According to PET-OMAD-S (machine-learned potential), GeO2 (germanium dioxide) (space group No. 33) has an isotropic average of the lattice thermal conductivity tensor at 300 K of 6.847 W m-1 K-1 and an isotopically pure lattice thermal conductivity κ_pure at 300 K, averaged over x, y and z of 6.915 W m-1 K-1. As measured, GeO2 (P42/mnm) has a thermal conductivity of 52.9 W/(m K) (film, 1100 nm, along c, 300 K, time-domain thermoreflectance). At the MACE-MPA-0+D3(BJ) (machine-learned potential) level, Sc2O2S (scandium oxysulfide) (space group No. 164) shows a formation enthalpy of -3.28 eV/atom. Experimentally, Sc2O2S (hexagonal, P63/mmc) has a formation enthalpy of -1828 kJ/mol (298 K). At the HSE06 level, Cu4HgO5 (space group I4/m) (remark: doubtful: the run may have ended in a false, metastable or unconverged electronic or spin state) shows a calculated E_gap of 0.00 eV. At the PET-OMat-S (machine-learned potential) level, Y2CdCu3 (space group P4mm) shows an elastic stiffness constant C44 of 25.64 GPa, a νH of 0.345, a polycrystalline P-wave velocity of 3.893 km s⁻¹, a S-wave velocity of the polycrystalline material of 1.895 km s⁻¹ and an elastic Debye temperature θD of 235.9 K. According to TPSS, PdCu (space group P4/mmm) (on the lattice of AuCu) has a mean density of states in a window of roughly ±0.2 eV centred on EF of 0.634 states/eV per atom and a mean Fermi speed of 4.902 10⁵ m/s. According to PBEsol, Be2Sn2P3As (space group No. 5) ((001)-plane biaxial strain: +2.4%, cell clamped out of plane) has a lowest zone-centre optic mode frequency (negative when imaginary) of 93.57 cm-1. According to MACE-MPA-0 (machine-learned potential), ZrTi5O6 (space group P-62m) has a G_VRH of 62.15 GPa, a Hill-averaged Young's modulus of 166.7 GPa, an elastic stiffness constant C11 of 245.0 GPa, an elastic stiffness constant C12 of 127.7 GPa, an elastic stiffness constant C13 of 130.7 GPa and an elastic stiffness constant C33 of 316.9 GPa. At the PBEsol level, Rb4K4SeS3 (space group No. 6) shows a B0 of 19 GPa. According to r2SCAN, V2Mn3 (space group No. 139) (remark: doubtful: a missing or small moment may come from starting with too little spin, or none) has a formation enthalpy of 0.03 eV/atom. At the PET-OMat-S (machine-learned potential) level, NbTi2Ru (space group P4/mmm) shows an elastic stiffness constant C44 of 67.03 GPa, a νH of 0.338, a polycrystalline P-wave velocity of 5.669 km s⁻¹, a S-wave velocity of the polycrystalline material of 2.802 km s⁻¹ and an elastic Debye temperature θD of 370.5 K. According to HSE06, YScO3 (space group R3c) has a calculated min. direct gap of 6.272 eV. At the PBEsol on HSE06 bands + spin-orbit coupling level, MgCdZnO3 (space group P3m1) (-1.5% uniaxial strain along [1-100]) shows an isotropic average of the electron mobility at T = 300 K of 194.7 cm² V⁻¹ s⁻¹, a longitudinal electron mobility (parallel to stress, 300 K) of 170.6 cm² V⁻¹ s⁻¹ and an average μe perpendicular to the stress direction at T = 300 K of 206.7 cm² V⁻¹ s⁻¹. At the HSE06+D3 level, SnF4 (tin(IV) fluoride) (space group No. 217) (remark: doubtful: two programs disagree under rVV10) shows a calculated E_gap of 5.07 eV. At the HSE06 level, Pb2MgSnTe4 (space group R-3m) shows an electron band mass of 0.16 m_0. According to PBEsol, AgTeO (space group P1) (-2% biaxial strain in the (001) plane) has a lowest zone-centre optic mode frequency (negative when imaginary) of 30.99 cm-1. At the PBEsol level, Zr3Ti3Ge2As (space group P-62m) (+2% biaxial strain in the (0001) plane) shows a calculated E_gap of 0.00 eV. According to PBEsol, CsRbLi4BiSb (space group No. 25) has a formation enthalpy of -0.54 eV/atom. According to PBEsol, AsTeS (space group No. 12) has a lowest zone-centre optic mode frequency (negative when imaginary) of -29.93 cm-1. According to HSE06, Cu2TlAlS4 (space group No. 82) has a calculated E_gap of 1.33 eV. According to HSE06, Pb4CdS5 (space group No. 87) has an electron band mass of 0.22 m_0. According to PBEsol, Al4C2SSe (space group No. 82) has a formation enthalpy of -0.49 eV/atom. According to HSE06+D3(BJ), Bi2Sb2S3 (space group R-3m) has a formation enthalpy of -0.33 eV/atom. According to mBEEF, AsSb3Se2Te4 (space group R3m) has a calculated min. direct gap of 0.234 eV. At the PBEsol level, LaPt3Ga4 (space group No. 123) shows a lowest zone-centre optic mode frequency (negative when imaginary) of 50.72 cm-1.